Computed values

U$_2$O$_2$Te (I4/mmm) / PBEsol+SOC / largest single-site spin moment (m$_{max}$) 2.258 μ_B / maximum magnitude of the site-projected orbital moment 1.677 μ_B
Ba$_3$MnSb$_2$O$_6$ (P$\bar{3}$m1) / HSE12s / largest single-site spin moment (m$_{max}$) 4.568 μ_B
FeIn$_2$S$_4$ (I$\bar{4}$), (110)-plane biaxial strain: -1.5%, cell clamped out of plane / r2SCAN meta-GGA / largest single-site spin moment (m$_{max}$) 3.403 μ_B / elastic strain energy 3.344 meV/atom / ⟨σ$_∥$⟩ (tension positive) -1.394 GPa
weberite-type Gd$_3$NbO$_7$ (C222$_1$), under 10 GPa pressure / DFT (PBEsol) / largest single-site spin moment (m$_{max}$) 6.771 μ_B
TlMnF3 (Pm-3m), +2% uniaxial strain along [001], other dimensions held / B3PW91 / largest single-site spin moment (m$_{max}$) 4.609 μ_B [experiment: unstrained TlMnF3 (Pm-3m): ordered moment = 4.9 μB (for Mn, neutron powder diffraction)]
NbVS$_4$ (C2/m) / HSEsol / largest single-site spin moment (m$_{max}$) 1.457 μ_B
CmS2 (P21/m), -1.6% uniaxial strain along [001] / MS1 / largest single-site spin moment (m$_{max}$) 6.747 μ_B
Tl$_2$MnSiS$_4$ (I$\bar{4}$2m) / MS-B86bl / largest single-site spin moment (m$_{max}$) 4.390 μ_B
Sc4CoCu3 (P4/mmm), -2.4% biaxial strain in the (001) plane / DFT (PBEsol) (remark: doubtful) / largest single-site spin moment (m$_{max}$) 0.424 μ_B / elastic strain energy 6.945 meV/atom
K$_2$MoBr$_5$I (I4mm) / mBEEF / largest single-site spin moment (m$_{max}$) 1.783 μ_B
AcMnTeO$_6$ (P$\bar{3}$1c) / HSE06 hybrid DFT / largest single-site spin moment (m$_{max}$) 3.764 μ_B
defect chalcopyrite MnGa$_2$Se$_4$, +1% uniaxial deformation along [001], cell otherwise fixed / r2SCAN meta-GGA / largest single-site spin moment (m$_{max}$) 4.387 μ_B / median of the optical transition energies 5.399 eV / elastic strain energy 0.459 meV/atom / uniaxial stress (tension positive) 0.579 GPa [experiment: unstrained MnGa2Se4 (I-4): ordered moment = 4.8 μB (for Mn, neutron powder diffraction at 4.2 and 3 K)]